YScO2(O2) (Cm, #8) was studied in r2SCAN meta-GGA, where its net magnetic moment equals 0.00 μB per atom. Within Boltzmann equation in r2SCAN+U, Ca2Fe3Sb(PO4)6 (R3, #146) is found to have a share of the lattice thermal conductivity that is tunnelling between modes at 300 K by the Boltzmann equation in r2SCAN+U of 59.56 % and a mean width of the phonons, as a share of their frequency, in r2SCAN+U at 300 K of 6.3 %. Within r2SCANh, Bi2BeO4 (Fddd, #70) is found to have a computed least direct gap of 2.74 eV, a computed band gap with spin-orbit coupling of 2.38 eV, a density of 8.65 g/cm³ and an energy above competing phases of 141 meV/atom. Ga5Al5Sb8As2 (P2) was studied in r2SCAN, on the structure from r2SCANh, of the electrons alone, at long wavelengths, where its refractive index in r2SCAN equals 3.450 and its birefringence in r2SCAN equals 0.027. The (110) facet of chalcopyrite CdGeAs2 (I-42d, #122) was studied in r2SCAN+rVV10, where its ionization potential equals 5.25 eV. MgZn2NF3 (P4/mmm, #123) was studied in r2SCAN meta-GGA, where its shear modulus equals 69 GPa and its Young's modulus equals 175 GPa. Within r2SCAN meta-GGA, BaSeO3 (Cc, #9) is found to have a formation energy of -1.99 eV per atom. As measured, BaSeO3 (P21/m) has a formation enthalpy of -1041 kJ/mol. Within r2SCAN+U, MgV2O5 (Cmcm, #63) (temperature: 300) (remark: without scattering by spins) is found to have a lattice thermal conductivity in its best direction at 300 K by the Boltzmann equation in r2SCAN+U of 7.98 W/(m K), a mean lattice thermal conductivity with one isotope of each element at 300 K by the Boltzmann equation in r2SCAN+U of 6.84 W/(m K), a lattice thermal conductivity along a at 300 K by the Boltzmann equation in r2SCAN+U of 7.54 W/(m K), a lattice thermal conductivity along b at 300 K by the Boltzmann equation in r2SCAN+U of 4.94 W/(m K) and a lattice thermal conductivity along c at 300 K by the Boltzmann equation in r2SCAN+U of 7.98 W/(m K). Within r2SCAN meta-GGA, Sr21La6O26 (P1) is found to have a bulk modulus of 94 GPa. Within r2SCAN+rVV10, KTlSe (Pbcm) is found to have a bulk modulus of 22 GPa. Li2Ge2S5 (Imm2, #44) was studied in r2SCAN+rVV10, where its Fröhlich coupling α of the electrons equals 0.82, its binding of the electrons' large polaron equals 38.0 meV, its mass of the electrons' large polaron equals 0.410 mₑ, its Fröhlich coupling α of the holes equals 1.45, its binding of the holes' large polaron equals 68.6 meV and its mass of the holes' large polaron equals 1.560 mₑ. (NH4)3Pb3BiTe4F4 (P3m1, #156) was studied in HSE06 hybrid DFT, where its computed least direct gap equals 0.56 eV. Within r2SCAN+rVV10, AgCuHgGeSe4 (I-4, #82) is found to have a shear modulus of 17 GPa and a Young's modulus of 47 GPa. Within r2SCAN+rVV10, CsGeTe2 (P21/c, #14) is found to have a net magnetic moment of 0.00 μB per atom. Sr2Bi2ZnTi3O12 (C2, #5) was studied in r2SCAN meta-GGA, where its volume equals 12.5 Å³ per atom. Y3AlO (Pm-3m, #221) (temperature: 300) was studied in self-consistent phonons (a learned potential corrected by r2SCAN, on DFT's structure as the potential relaxed it when warm), where its lowest static frequency in the superlattice at 300 K by SCPH in a potential corrected to r2SCAN equals 34 cm⁻¹, its static frequency of the softest mode that doubles the cell at 300 K by SCPH in a potential corrected to r2SCAN equals 34 cm⁻¹, its static frequency of the lowest optical mode at Γ at 300 K by SCPH in a potential corrected to r2SCAN equals 147 cm⁻¹, its anharmonicity σ, with zero-point motion, at 300 K by SCPH in a potential corrected to r2SCAN equals 0.17, its volume at 300 K by SCPH in a potential corrected to r2SCAN equals 21.27 Å³ per atom and its vibrational free energy at 300 K by SCPH in a potential corrected to r2SCAN equals -10.8 meV per atom. Within r2SCAN meta-GGA, Be2PdS3 (P42/mmc, #131) is found to have a density of 3.84 g/cm³, an energy above competing phases of 21 meV/atom and a cohesive energy of 4.37 eV/atom. Within HSE06 hybrid DFT, Mg3VO4 (Pm-3m, #221) (temperature: 300) (remark: without scattering by spins) is found to have a lattice thermal conductivity in its best direction at 300 K by the Boltzmann equation in HSE06 of 44.25 W/(m K), a mean lattice thermal conductivity with one isotope of each element at 300 K by the Boltzmann equation in HSE06 of 46.23 W/(m K), a lattice thermal conductivity along a at 300 K by the Boltzmann equation in HSE06 of 44.25 W/(m K), a lattice thermal conductivity along b at 300 K by the Boltzmann equation in HSE06 of 44.25 W/(m K) and a lattice thermal conductivity along c at 300 K by the Boltzmann equation in HSE06 of 44.25 W/(m K). PtInSe3 (P-3m1, #164) was studied in rev-vdW-DF2, where its formation energy equals -0.39 eV per atom. Ba2PbSe (Cmcm, #63) was studied in r2SCAN+rVV10, where its formation energy equals -1.54 eV per atom. LiMnScTi3O8 (R3m, #160) was studied in r2SCAN meta-GGA, where its volume equals 11.2 Å³ per atom. Within r2SCAN meta-GGA, CsAgIn2Te4 (P3121, #152) is found to have a formation energy of -0.58 eV per atom. The (10-15) facet of Ca2PtInGaAs3 (P-3m1, #164) was studied in r2SCAN+rVV10, where its work function equals 3.91 eV. La2Al3Th2Si3O5 (R-3m, #166) was studied in r2SCAN meta-GGA, where its bulk modulus equals 111 GPa.